According to r2SCAN+rVV10, monoclinic Hg30GdLiSe8S24 in Cm, #8 has an atomic volume of 26.2 Å3/atom.
At the r2SCAN for the defects, against the other code's G0W0 band edges level, rhombohedral ordered In1.5Ga0.5O3 in R-3, #148 shows a p-type limit of EF − EV(G0W0) of 1.47 eV and an n-type doping limit below the G0W0 CBM of -1.84 eV.
At the r²SCAN level, an orthorhombic AlGaCo(1 1 1) slab in Pnma, #62 (NM calculation) shows a γ_surf of 1.66 J/m2.
At the r²SCAN level, a Cu interstitial defect (Cu(i)) in monoclinic WIn18N20 in P2_1/m, #11 (remark: may include the filling of a band) shows a Cu binding energy (one added atom) of 0.28 eV.
At the r2SCAN+rVV10 level, K8HC13O(OH)7 in P-1 shows a formation energy from the elements of -0.91 eV per atom.
According to r²SCAN, hexagonal molybdenum sulfoselenide in P-6m2, #187 has an atomic volume of 20.3 Å3/atom.
At the GGA-PBEsol level, tetragonal Ru4Sc5Ba in P4/nmm, #129 shows a ρ_calc of 5.70 g/cc, an energy relative to the most stable decomposition products of 49 meV per atom and a total DOS at the Fermi energy of 0.81 per eV per atom.
According to r²SCAN, monoclinic WTa4Sc7NaC9F6 in Cm, #8 has a G of 56 GPa and an E-modulus of 140 GPa.
At the HSE level, 4H-carborundum in P6_3mc, #186 shows a calculated band gap of 3.14 eV. As measured, it has a band gap of 3.2 eV (4H, scanning tunnelling spectroscopy).
At the HSE06+D3 level, monoclinic AlGa2InHg2S8 in C2/m, #12 shows a formation energy from the elements of -0.71 eV per atom.
At the r²SCAN level, triclinic HfY2O5 in P-1, #2 shows an atomic volume of 13.5 Å3/atom.
According to GGA-PBEsol, Sc2Ti6N7 in Fm-3m has a total magnetic moment per atom of 0.00 Bohr magnetons per atom.
At the r2SCAN+rVV10 level, tetragonal NiNdSi in P4/nmm, #129 shows an atomic volume of 18.9 Å3/atom.
At the r²SCAN level, cubic Sc6Ge2VS6 in Fm-3m, #225 shows an atomic volume of 19.6 Å3/atom.
At the r²SCAN level, Ce6InO12 in P-3m1 (remark: the magnetic order is undecided) shows a largest atomic magnetic moment of 0.38 μ_B, a magnetisation μ0M of 0.04 T, an absolute DOS spin polarization at EF of 96 % and a ferromagnetic stabilization energy relative to the lowest competing magnetic order of 0.0 meV per magnetic atom.
At the r²SCAN level, Ca2ZnO3 in Cmc21 (remark: or more) shows a mh* along the heaviest direction of 50 m0.